First-principles data

With HSE, we obtain for In6AsN5 (P31m, No. 157) a me* of 0.05 mₑ. With LAK, we obtain for Bi2O2Se (I4/mmm) (+1.5% shear strain between [001] and [100]) a me* of 0.20 mₑ. Experiment gives unstrained Bi2O2Se (I4/mmm) an electron mass of 0.37 m_e (along c). With HSE, we obtain for Sc5GaTe4 (I4/m, No. 87) (P = 0.5 GPa) an electronic DOS in a window of about ±0.2 eV centered on the Fermi energy of 0.355 states/eV per atom. With DD-PBE0, we obtain for Ba6MoWO12 (R-3) a calculated band-gap energy of 4.61 eV. Calculations on TaNiGe (Pnma, No. 62) with r²SCAN yield a volume per atom of 14.0 A^3/atom. Calculations on Fe4Ni3 (I4/mmm, No. 139) (under uniaxial strain of -2.4% in the [001] direction) with GGA-PBEsol yield a volume per atom of 10.7 A^3/atom. Calculations on barium iron tantalate (Ba2FeTaO6) (P4/mmm, No. 123) with LDA (remark: not the ground state; doubtful: it includes the strain energy of another functional's geometry) yield a formation energy per atom of -3.07 eV per atom. With HSE, we obtain for Mg2ZnS2Se (Cmc2_1, No. 36) a calculated band-gap energy of 3.85 eV. Calculations on Cu2TeSe6 (P-31m, No. 162) with r²SCAN (remark: doubtful) yield an electronic DOS in a window of about ±0.2 eV centered on the Fermi energy of 0.599 states/eV per atom. With PBEsol+DMFT, we obtain for PtTi (P2_13, No. 198) a largest long-lived d-shell local moment in the paramagnetic state of 0.243 μ_B, a largest equal-time local magnetic moment of any d shell of 1.612 μ_B and a quasiparticle mass enhancement 1/Z of 1.201. With r²SCAN, we obtain for ordered Mg0.6Cd0.2Zn0.2Se0.2Te0.8 (Cm, No. 8) a formation energy per atom of -0.90 eV per atom. Calculations on B2 nickel monoaluminide with r²SCAN yield a formation energy per atom of -0.69 eV per atom. In the lab, it shows a formation enthalpy of -117.6 kJ/mol (298 K, solid alloy from solid Ni and Al).